Calculated properties

crystal  space group  theory  remark  formation energy per atom [eV atom⁻¹]  lab value
ordered Hf0.5Ti0.5S2  Pc  PBE  -  -1.25  -
Sn2Si5C5  Cm  PBEsol  -  0.64  -
Hf2Sn2TeS3Se4  P1  PBE  -  -0.63  -
ZnAl  R-3m  PBE  -  0.01  -
Ga2CO  P3m1  PBEsol+D3(BJ)  doubtful: it includes the strain energy of another functional's geometry  -0.44  -
3C-SiC  F-43m  PET-OMat-S (machine-learned potential)  -  -0.27  formation enthalpy -65 kJ/mol (β, 298.15 K)
SnGe5  C2/m  LDA  doubtful: it includes the strain energy of another functional's geometry  0.04  -
ordered Sb2S1.5Te1.5  Cm  PET-MAD-S 1.6+D3(BJ) (machine-learned potential)  -  -0.24  -
α-SnO  P4/nmm  LDA  -  -1.51  formation enthalpy -285.8 kJ/mol (298 K, Barin thermochemical tables)
Sr4Hf2ZrNbO12  I4/mmm  revPBE  doubtful: it includes the strain energy of another functional's geometry  -3.20  -
MnNiSeTe  P3m1  PBE  doubtful  -0.20  -
HfZrSnSe6  Cm  PBE+D3(BJ)  -  -0.98  -
LiZnPTe3Se  P1  PBEsol  -  -0.26  -
Sn2Sb2Se5  Cm  WC  -  -0.33  Sn2Sb2Se5 (phase not stated): formation enthalpy -338.6 kJ/mol, or -0.3899 eV/atom (298 K, EMF)
ZnSiN2  R-3m  RPBE  doubtful: it includes the strain energy of another functional's geometry  -0.34  -
La4SeSO12  C2  PBE+D3  doubtful: it includes the strain energy of another functional's geometry  -2.61  -
SnCSi22  P1  PBE  doubtful: it includes the strain energy of another functional's geometry  0.08  -
Al2ZrO5  Cmcm  r2SCAN  -  -3.43  -
GeSb2Se2Te2  R3m  r2SCAN  doubtful: it includes the strain energy of another functional's geometry  -0.12  -
Y3In2N5  Immm  PBE  -  -0.92  -
CdScInO4  R3m  PBE  -  -2.05  -
vacancy-ordered double perovskite Cs2ZrI6  -  MACE-MPA-0 (machine-learned potential)  -  -1.44  -
PtSn4  Ccce  PBEsol  -  -0.33  -
orthorhombic LaInO3  -  PBE  doubtful: it includes the strain energy of another functional's geometry  -2.49  -